Mn₃Fe₂Si₃ [Pn3̄m]; r2SCAN (remark: the magnetic order is undecided); maximum local magnetic moment 2.72 μB; magnetization 0.00 T; spin polarization ratio at the Fermi energy (absolute value) 0.00 %; energy by which FM order is favored over the best competing order -2 meV per magnetic atom [measured: Mn3Fe2Si3 (P63/mcm): ordered moment 1 μB (for Mn, 20 K, neutron powder diffraction)]
GeVO(PO₄) [P2₁/c]; r2SCAN+U; maximum local magnetic moment 1.52 μB; magnetization 0.00 T; energy by which FM order is favored over the best competing order -1 meV per magnetic atom
La2MgMnO6 [R-3]; r2SCAN+U; maximum local magnetic moment 2.57 μB; magnetization 0.00 T; energy by which FM order is favored over the best competing order -4 meV per magnetic atom
GdV₂O₄ [I4₁/amd]; HSE06; maximum local magnetic moment 6.84 μB; magnetization 0.00 T
SrMn₂As₂ [I4/mmm]; r2SCAN; maximum local magnetic moment 3.88 μB; magnetization 0.00 T; energy by which FM order is favored over the best competing order -445 meV per magnetic atom [measured: SrMn2As2 (trigonal CaAl2Si2-type, P-3m1): ordered moment 3.6 μB (for Mn, neutron diffraction)]
Bi₆ZrO₁₂ [R3̄]; HSE06; maximum local magnetic moment 0.17 μB; magnetization 0.08 T
Gd₂CuO₄ [I4/mmm]; r2SCAN; maximum local magnetic moment 6.85 μB; magnetization 0.00 T; energy by which FM order is favored over the best competing order -27 meV per magnetic atom
zircon-type SmCrO₄; r2SCAN (remark: 4f moments left out; the magnetic order is undecided); maximum local magnetic moment 0.76 μB; magnetization 0.14 T; spin polarization ratio at the Fermi energy (absolute value) 100 %; energy by which FM order is favored over the best competing order 1 meV per magnetic atom
Sc₅In₂Bi₂ [Cmce]; r2SCAN+rVV10 (remark: the magnetic order is undecided); maximum local magnetic moment 0.15 μB; magnetization 0.04 T; spin polarization ratio at the Fermi energy (absolute value) 27 %; energy by which FM order is favored over the best competing order 1 meV per magnetic atom
BaMnS₂ [Pnma]; r2SCAN; maximum local magnetic moment 4.01 μB; magnetization 0.00 T; energy by which FM order is favored over the best competing order -152 meV per magnetic atom
Cr₃Pt₅ [Cmmm]; r2SCAN; maximum local magnetic moment 3.09 μB; magnetization 0.32 T; spin polarization ratio at the Fermi energy (absolute value) 28 %; energy by which FM order is favored over the best competing order -231 meV per magnetic atom
double perovskite Sr₂InOsO₆; r2SCAN; maximum local magnetic moment 1.38 μB; magnetization 0.00 T; energy by which FM order is favored over the best competing order -16 meV per magnetic atom [measured: ordered moment 1.77 μB (for Os, by neutron diffraction)]
DyMn₂Si₂ [I4/mmm]; r2SCAN (remark: 4f moments left out); maximum local magnetic moment 2.36 μB; magnetization 0.00 T; spin polarization ratio at the Fermi energy (absolute value) 0.00 %; energy by which FM order is favored over the best competing order -30 meV per magnetic atom [measured: saturation moment per atom 1.31 μB (ThCr2Si2 type, powder, 4.2 K, at 20 kOe, Faraday method)]
Sc3GaS [Pnma]; r2SCAN (remark: the magnetic order is undecided); maximum local magnetic moment 0.15 μB; magnetization 0.00 T; spin polarization ratio at the Fermi energy (absolute value) 0.00 %; energy by which FM order is favored over the best competing order -1 meV per magnetic atom
GdNbRu2 [P4/mmm]; r2SCAN; maximum local magnetic moment 7.12 μB; magnetization 1.13 T; spin polarization ratio at the Fermi energy (absolute value) 31 %; energy by which FM order is favored over the best competing order 14 meV per magnetic atom
Zr₂Fe₃Si [P6₃/mmc]; r2SCAN; maximum local magnetic moment 2.23 μB; magnetization 0.59 T; spin polarization ratio at the Fermi energy (absolute value) 31 %; energy by which FM order is favored over the best competing order 9 meV per magnetic atom